Simulation summary

[DFT (r2SCAN)] Al₂In₄Sr₃ (Cm): Drude plasma energy ħΩ_p = 2.56 eV, v_F,rms = 5.29 ×10⁵ m/s, ρλ = 42.5 ×10⁻¹⁶ Ω m², lowest plasma frequency ω_p = 2.00 eV, ω_p,max = 3.05 eV, resistivity scaling figure of merit ρλ for the best axis = 32.3 ×10⁻¹⁶ Ω m²
[DFT (r2SCAN)] AlCu₂ (Cmcm): Drude plasma energy ħΩ_p = 7.74 eV, v_F,rms = 11.1 ×10⁵ m/s, ρλ = 9.32 ×10⁻¹⁶ Ω m², lowest plasma frequency ω_p = 7.32 eV, ω_p,max = 8.27 eV, resistivity scaling figure of merit ρλ for the best axis = 8.29 ×10⁻¹⁶ Ω m²
[DFT (r2SCAN)] Ga₄Pt₄Sr₃ (I-43m): Drude plasma energy ħΩ_p = 2.37 eV, v_F,rms = 3.72 ×10⁵ m/s, ρλ = 36.9 ×10⁻¹⁶ Ω m²
[DFT (r2SCAN)] V2MoCo (P4/mmm): Drude plasma energy ħΩ_p = 4.65 eV, v_F,rms = 4.06 ×10⁵ m/s, ρλ = 11.1 ×10⁻¹⁶ Ω m², lowest plasma frequency ω_p = 4.51 eV, ω_p,max = 4.92 eV, resistivity scaling figure of merit ρλ for the best axis = 9.92 ×10⁻¹⁶ Ω m²
[DFT (r2SCAN)] Zn₆LaSr₅ (Cmmm): Drude plasma energy ħΩ_p = 3.44 eV, v_F,rms = 4.66 ×10⁵ m/s, ρλ = 21.2 ×10⁻¹⁶ Ω m², lowest plasma frequency ω_p = 2.80 eV, ω_p,max = 3.92 eV, resistivity scaling figure of merit ρλ for the best axis = 17.0 ×10⁻¹⁶ Ω m²
[DFT (r2SCAN)] Pd₈MnGe₂ (Cm): Drude plasma energy ħΩ_p = 3.51 eV, v_F,rms = 4.19 ×10⁵ m/s, ρλ = 18.2 ×10⁻¹⁶ Ω m², lowest plasma frequency ω_p = 3.03 eV, ω_p,max = 4.30 eV, resistivity scaling figure of merit ρλ for the best axis = 13.0 ×10⁻¹⁶ Ω m²
[DFT (r2SCAN)] fcc Pt: Drude plasma energy ħΩ_p = 8.86 eV, v_F,rms = 4.81 ×10⁵ m/s, ρλ = 3.60 ×10⁻¹⁶ Ω m²; vs observed: plasma energy 5.15 eV (Drude fit by eye to infrared optical constants)
[DFT (r2SCAN)] Mn3Pt (P-4m2): Drude plasma energy ħΩ_p = 3.81 eV, v_F,rms = 3.69 ×10⁵ m/s, ρλ = 13.9 ×10⁻¹⁶ Ω m², lowest plasma frequency ω_p = 3.44 eV, ω_p,max = 3.98 eV, resistivity scaling figure of merit ρλ for the best axis = 13.2 ×10⁻¹⁶ Ω m²
[r²SCAN+U] W₁₈O₄₉ (P2/m): Drude plasma energy ħΩ_p = 2.92 eV, v_F,rms = 6.83 ×10⁵ m/s, ρλ = 40.7 ×10⁻¹⁶ Ω m², lowest plasma frequency ω_p = 0.15 eV, ω_p,max = 5.01 eV, resistivity scaling figure of merit ρλ for the best axis = 13.9 ×10⁻¹⁶ Ω m²
[DFT (r2SCAN)] Sc4RuGa3 (Pmm2): Drude plasma energy ħΩ_p = 3.11 eV, v_F,rms = 3.29 ×10⁵ m/s, ρλ = 18.4 ×10⁻¹⁶ Ω m², lowest plasma frequency ω_p = 1.67 eV, ω_p,max = 4.20 eV, resistivity scaling figure of merit ρλ for the best axis = 11.4 ×10⁻¹⁶ Ω m²
[DFT (r2SCAN)] AlZr₂N (R-3m): Drude plasma energy ħΩ_p = 4.13 eV, v_F,rms = 5.52 ×10⁵ m/s, ρλ = 17.0 ×10⁻¹⁶ Ω m², lowest plasma frequency ω_p = 4.12 eV, ω_p,max = 4.13 eV, resistivity scaling figure of merit ρλ for the best axis = 16.1 ×10⁻¹⁶ Ω m²
[r²SCAN+rVV10] Zn₂LaSb₂ (P-3m1): Drude plasma energy ħΩ_p = 3.79 eV, v_F,rms = 6.60 ×10⁵ m/s, ρλ = 23.6 ×10⁻¹⁶ Ω m², lowest plasma frequency ω_p = 1.28 eV, ω_p,max = 4.55 eV, resistivity scaling figure of merit ρλ for the best axis = 16.6 ×10⁻¹⁶ Ω m²